In experiments on unstrained In2Ge2O7 (C2/m), the volume is 12.54 Å³/atom (diffraction). At the PET-OMat-S (machine-learned potential) level, monoclinic In2Ge2O7 (biaxial ε_∥ = +1.5%, (001) plane) shows a volume of 13.7 Å^3/atom.